Computed values

With r2SCAN meta-GGA, we obtain for a (100) slab of AlMnGe in Pnma, no. 62 (slab thickness = 6.2 Å) (remark: doubtful: a missing or small moment may come from starting with too little spin, or none) a work function of 4.19 eV.
With DFT (PBEsol), we obtain for a (0001) film of MgGa2 (about 10 Å thick, with In for the outermost Ga) a work function of 4.11 eV.
Calculations on the (100) surface of NiBi in Cmcm (5.5 Å film) with DFT (PBEsol) yield a work function of 4.24 eV.
With HSE06 hybrid DFT, we obtain for Ti_Zr⁰ (site 2 of 2) in a sheet of PdTiZr2Te8 (36 atoms/cell) a work function of 4.79 eV.
With HSE06 hybrid DFT, we obtain for the (110) surface of Pt in I4/mmm (7.1 Å film) (remark: doubtful) a work function of 5.90 eV. In experiments on Pt (Fm-3m), the work function is 5.4 eV ((110) face).
Calculations on a (001) film of La5RuTe4 (about 10 Å thick (on the ordered crystal's own axes)) with DFT (PBEsol) yield a work function of 3.27 eV.
Calculations on a (10-11) slab of Cu3Ir2 in R-3m, no. 166 (slab thickness = 9.2 Å) with HSE06 hybrid DFT yield a work function of 4.84 eV.
With MS-PBEl, we obtain for a (100) slab of AgPrSb2 in P4/nmm, no. 129 (slab thickness = 4.3 Å) a work function of 3.98 eV.
Calculations on a (100) slab of AgMgBa in I4/mmm, no. 139 (slab thickness = 11.8 Å) with DFT-LDA yield a work function of 3.06 eV.
Calculations on a (100) film of LaRhPdSbAs (about 9 Å thick (on the ordered crystal's own axes)) with WC yield a work function of 4.15 eV.
With DFT-LDA, we obtain for the (10-11) surface of Ag3Cu2 in R-3m (12.0 Å film) a work function of 4.51 eV.
Calculations on a freestanding sheet of TaHf2S3Se3 in R3, no. 146 (layer number N = 1) with r²SCAN+rVV10 (remark: doubtful) yield a work function of 5.03 eV.
Calculations on the (110) surface of TiVMoPt in F-43m (8.7 Å film) with WC yield a work function of 4.68 eV.
Calculations on a (110) slab of CuIrMg4 in P4/mmm, no. 123 (slab thickness = 9.1 Å) with DFT (PBEsol) yield a work function of 4.08 eV.
With DFT (PBEsol), we obtain for a (111) slab of Zn3Pd in Pm-3m, no. 221 (slab thickness = 4.4 Å) a work function of 4.55 eV.
Calculations on a (110) slab of InPdBa in P2_13, no. 198 (slab thickness = 10.1 Å) with r2SCAN meta-GGA yield a work function of 2.46 eV.